Simulation summary

rhombohedral BaRu₂Cd in R3̄m; GGA-PBEsol; single-crystal elastic constant C44: 10.70 GPa; Poisson's ratio (Voigt–Reuss–Hill average): 0.351; polycrystalline longitudinal elastic wave velocity vl: 3.889 km s⁻¹; transverse sound velocity vt of the polycrystalline aggregate: 1.861 km s⁻¹; θD^el: 212.2 K
rhombohedral Fe₂Ni₂Al in R3̄m; GGA-PBEsol; near-Fermi-level density of states (DOS, window half-width ≈ 0.2 eV): 1.045 states/eV per atom; near-EF spin polarization: -54.65 %; Voigt–Reuss–Hill shear modulus: 59.63 GPa; Hill-averaged Young's modulus: 161.7 GPa; single-crystal elastic constant C11: 344.5 GPa; single-crystal elastic constant C12: 144.8 GPa
rhombohedral SnGe₂C in R3m; vdW-DF-cx; volume: 19.7 Å³/atom
CrSi2-type TaGe₂, +0.75% shear strain between [0001] and [1-100]; r²SCAN; near-Fermi-level density of states (DOS, window half-width ≈ 0.2 eV): 0.347 states/eV per atom; strain-induced change in total energy: 0.311 meV per atom; shear stress component: 0.832 GPa
orthorhombic TaNb₂Au₆In₃ in Cmmm; PET-OMAD-S (machine-learned potential); volume: 18.1 Å³/atom
ZnGa2GeN4 in I-42m; PBEsol0; theoretical smallest valence-to-conduction band gap at the same k-point: 3.633 eV; vs measured: ZnGa2GeN4 (alloy, P63mc): band gap = 3.02 eV
La2PdIrIn4 in Amm2; r²SCAN (remark: without LO-TO splitting); highest phonon wavenumber at q = 0 (without LO–TO splitting): 151 1/cm
monoclinic Cd₄S₃O in Cm; GGA-PBEsol (remark: doubtful: the gap is so narrow that the bands may be inverted); electron band mass: 0.05 m₀
tetragonal Mo₂Ga in I4/mmm; TPSS; ΔHf: -0.10 eV/atom
In3Al2P2Sb3 in R3m, +1.5% biaxial strain in the (0001) plane; r²SCAN; volume: 29.6 Å³/atom
tetragonal KAcSnPbSe₄ in I4̄m2; optB86b-vdW; volume: 30.3 Å³/atom
orthorhombic Ru₃Ni in Pmm2; OFR2; near-Fermi-level density of states (DOS, window half-width ≈ 0.2 eV): 1.016 states/eV per atom; ⟨vF⟩: 3.517 10⁵ m/s
La2Ag2Al in Immm, on the lattice of Ca2Ag2Al; PBEsol+SOC; theoretical bandgap: 0.00 eV
Ca2ThTe3S in Amm2; SevenNet-0 (machine-learned potential); transverse sound velocity vt of the polycrystalline aggregate: 1.741 km s⁻¹; θD^el: 175.7 K
BaSrAg2P2 in P-3m1, -1.2% biaxial strain in the (0001) plane; HSE; theoretical bandgap: 0.60 eV
tetragonal BiOCl in P4/nmm; RS-DDH; theoretical bandgap: 3.76 eV; vs measured: band gap = 3.46 eV (matlockite (PbFCl type), single crystal, indirect)